- O2-LiCoO2 (P63mc): LDA+U relative total energy (R-3m phase taken as zero) 19.30 meV/atom
- tetragonal Fe (I4/mmm), -0.8% strain applied along the [100] axis: r²SCAN magnetic moment 0.00 μB per atom; vs expt.: Fe (bct, I4/mmm): saturation moment per atom 2.2 μB (40 K, 0.8 nm film on MgO(001), Au capped, polarised neutron reflection)
- monoclinic PtReS4 (P2/m): LDA heat of formation -0.48 eV atom⁻¹
- hexagonal ScN (P63/mmc): LDA cell parameter a 3.660 Å, lattice constant c 4.415 Å, ρ 3.824 g/cc, average nearest-neighbor distance ⟨d_NN⟩ 2.113 Å, shortest center-to-vertex distance in the Sc coordination polyhedron 2.113 Å, longest Sc–neighbour distance in the first coordination sphere 2.207 Å; vs expt.: ScN (cubic, Fm-3m): density 4.21 g/cm³ (theoretical (fully dense) density)
- Mg2ZnO3 (P-3m1), +3% uniaxial strain along [0001]: GW (G0W0@PBE) calculated energy gap 4.56 eV
- hexagonal Ni6Ge2P (P-62m), +2% isotropic strain within the (0001) plane: PBEsol cell parameter a 6.222 Å, lattice constant c 3.059 Å, ρ 8.556 g/cc, average nearest-neighbor distance ⟨d_NN⟩ 2.296 Å, shortest center-to-vertex distance in the P coordination polyhedron 2.213 Å, longest P–neighbour distance in the first coordination sphere 2.371 Å
- CeLaTa2Te2 (P4mm): LDA density of states N(E) averaged over approximately E_F ± 0.2 eV 1.626 states/eV per atom
- monoclinic Hf2ZrTiS8 (P2/m), [010]–[001] shear strain: +2.25%: PBE+D3(BJ) (remark: doubtful) electron effective mass m* 0.58 m_e
- rhombohedral Li2VNbO6 (R-3): PBE volume 10.1 Å³ per atom
- monoclinic PdSe2O5 (C2/c), -2% isotropic strain within the (010) plane: rev-vdW-DF2 cell parameter a 11.88 Å, lattice parameter b 5.732 Å, lattice constant c 6.943 Å, ρ 5.076 g/cc, average nearest-neighbor distance ⟨d_NN⟩ 1.775 Å, shortest center-to-vertex distance in the Se coordination polyhedron 1.717 Å; vs expt.: PdSe2O5 (C2/c): a = 12.198, b = 5.55, c = 7.2 Å (193 K, X-ray diffraction, on the paper's own axes)
- orthorhombic TaNb3As2P2 (Pmm2), -2.4% isotropic strain within the (001) plane: r²SCAN cell parameter a 3.307 Å, lattice parameter b 3.315 Å, lattice constant c 11.89 Å, ρ 8.555 g/cc, average nearest-neighbor distance ⟨d_NN⟩ 2.544 Å, shortest center-to-vertex distance in the P coordination polyhedron 2.522 Å
- trigonal AgIn (P-3m1): r²SCAN volume 21.2 Å³ per atom
- rhombohedral CdCl2 (R-3m), +1% isotropic strain within the (0001) plane: PBE+D3 E(ε) − E(0) 1.065 meV/atom, average in-plane stress (tensile positive) 0.666 GPa
- Ruddlesden-Popper Sr2SnO4 (I4/mmm), +2% biaxial strain in the (001) plane, other dimensions held: r²SCAN hole conductivity effective mass (directional harmonic mean) 1.422 m_e, E(ε) − E(0) 9.277 meV/atom, average in-plane stress (tensile positive) 5.061 GPa
- CdSn3O4, sheet, +2% uniaxial strain in its plane, at right angles to a shortest lattice vector, other dimensions held: PBEsol (remark: doubtful) hole conductivity effective mass (directional harmonic mean) 3.522 m_e
- tetragonal Ba3ZnP2S (P4/mmm), pressure: 1 GPa: PBE volume 33.0 Å³ per atom